## TiWRuAl$_{3}$ (space group Amm2, no. 38)
HSE06 results
calculated band gap: 0.00 eV

## alpha-GeTe (space group R3m), +2.25% shear strain between [0001] and [1-100]
PBEsol results
calculated band gap: 0.35 eV
expt.: unstrained GeTe (R3m): optical gap = 0.8 eV (crystalline, approximate absorption edge, probably Burstein-shifted above the true gap)

## Cd$_{5}$Se$_{3}$Te$_{2}$ (space group R3m, no. 160)
Hartree-Fock+SOC results
calculated band gap: 6.07 eV
expt.: CdSe0.6Te0.4 (hexagonal, P63mc): band gap = 1.55 eV (film, optical absorption)

## CsNbO3 (space group P4mm)
CAM-B3LYP results
calculated band gap: 6.19 eV